{"formula": "C₁₀H₄Bi₂S₂", "sg": "#14", "xc": "HSE06+D3(BJ)", "calculated band gap Eg [eV]": 0.0}
{"formula": "WMoO₆", "sg": "#160", "xc": "optB88-vdW", "calculated band gap Eg [eV]": 2.1}
{"formula": "Pb₂Zr₃O₈", "sg": "#12", "case": "(010) plane strained biaxially by +1.5%", "xc": "optPBE-vdW", "calculated band gap Eg [eV]": 3.3}
{"formula": "Ca₂CrO₃Cl", "sg": "#129", "xc": "HSE12", "calculated band gap Eg [eV]": 4.5}
{"formula": "delta-TaN", "experimental value": "band gap = 0 eV (NaCl type, a metal, no gap)", "xc": "HSE06", "calculated band gap Eg [eV]": 0.0}
{"formula": "Ba₄Zr₃O₁₀", "sg": "#139", "xc": "HSE06", "calculated band gap Eg [eV]": 4.7}
{"formula": "Hf₂Co₂SiGe₃", "sg": "#38", "xc": "mBEEF", "calculated band gap Eg [eV]": 0.0}
{"formula": "NiSe₂", "sg": "#12", "xc": "r2SCAN+rVV10", "calculated band gap Eg [eV]": 0.0}
{"formula": "ZrS₂Br₂", "sg": "#12", "xc": "r2SCAN+D3(BJ)", "calculated band gap Eg [eV]": 1.7}
{"formula": "AgNCO", "sg": "#63", "case": "at a pressure of 8 GPa", "experimental value": "AgNCO (Cmcm) at ambient pressure: optical gap = 4.0 eV (optical)", "xc": "EV93", "calculated band gap Eg [eV]": 1.7}
{"formula": "Mg₃NiO₄", "sg": "#65", "xc": "HSE06", "calculated band gap Eg [eV]": 5.0}
{"formula": "A15 V₃Pd", "case": "+1.12% shear deformation between [001] and [110]", "experimental value": "unstrained V3Pd (A15, Pm-3n): band gap = 0 eV (a metal, no gap)", "xc": "HSE06", "calculated band gap Eg [eV]": 0.0}
{"formula": "C₁₄H₁₄I₆Sn", "sg": "#9", "xc": "r²SCAN", "calculated band gap Eg [eV]": 0.9}
{"formula": "YBO₂Se", "sg": "#36", "case": "+1.2% [010] uniaxial strain", "experimental value": "unstrained YBO2Se (Cmc21): band gap = 3.45 eV (optical)", "xc": "B1WC", "calculated band gap Eg [eV]": 3.4}
{"formula": "Sc₃BN₄", "sg": "#187", "xc": "PBEsol", "calculated band gap Eg [eV]": 0.3}
{"formula": "CeIn₂", "sg": "#65", "xc": "r²SCAN", "calculated band gap Eg [eV]": 0.0}
{"formula": "IrPt₃Cu₂Al₃", "sg": "#25", "xc": "r²SCAN", "calculated band gap Eg [eV]": 0.0}
{"formula": "La₃Au₃Al₄Ga₂", "sg": "#8", "case": "+5.4% shear deformation between [001] and [010]", "xc": "r²SCAN", "calculated band gap Eg [eV]": 0.0}
{"formula": "VSn4S6Se4", "sg": "P3m1", "xc": "rVV10", "calculated band gap Eg [eV]": 0.0}
{"formula": "BaTaCoO₆", "sg": "#149", "xc": "PBEsol+DMFT", "calculated band gap Eg [eV]": 0.4}
{"formula": "In₇GaP₅Sb₃", "sg": "#160", "case": "fixed In₇GaAs₅Sb₃ cell", "xc": "vdW-DF", "calculated band gap Eg [eV]": 0.0}
{"formula": "elpasolite Cs₂NaYbCl₆", "case": "(001) plane strained biaxially by +1.2%", "experimental value": "Cs2NaYbCl6 (Fm-3m): optical gap = 4.12 eV (nanostructure, UV-vis absorption)", "xc": "r²SCAN", "remark": "4f levels left out", "calculated band gap Eg [eV]": 6.0}
{"formula": "Rh₂CoPtAl₄", "sg": "#166", "xc": "PBEsol+DMFT", "calculated band gap Eg [eV]": 0.0}
{"formula": "Y₂CBrCl", "sg": "#8", "case": "ordered R3m structure", "xc": "r2SCAN+D3(BJ)", "calculated band gap Eg [eV]": 1.2}
{"formula": "Ca₄Zn₂As₂BiSb", "sg": "#8", "xc": "mBEEF", "calculated band gap Eg [eV]": 0.6}
{"formula": "LaCe₂Sn₃Bi₆", "sg": "#12", "case": "+1% [010] uniaxial strain", "xc": "HSE06", "calculated band gap Eg [eV]": 0.0}
{"formula": "2Ha-TaSe₂", "case": "-3% [112̄0] uniaxial strain", "experimental value": "unstrained TaSe2 (P63/mmc): band gap = 0 eV (a metal, no gap)", "xc": "r2SCAN+D3(BJ)", "calculated band gap Eg [eV]": 0.0}
{"formula": "Hg₃Zn₅S₆Te₂", "sg": "#156", "case": "+1% [0001] uniaxial strain, lateral dimensions fixed", "xc": "revPBE0", "calculated band gap Eg [eV]": 1.2}
{"formula": "Co7Ge", "sg": "Fm-3m", "xc": "WC", "calculated band gap Eg [eV]": 0.0}
{"formula": "TiCu₂Ga₅", "sg": "#139", "case": "(001) plane strained biaxially by +1%", "xc": "MS-PBEl", "calculated band gap Eg [eV]": 0.0}
{"formula": "SrAg₂C₂O₆", "sg": "#147", "xc": "HSE06", "calculated band gap Eg [eV]": 4.0}
{"formula": "Pd₄CoNiIn₆", "sg": "#139", "xc": "HSE06", "calculated band gap Eg [eV]": 0.0}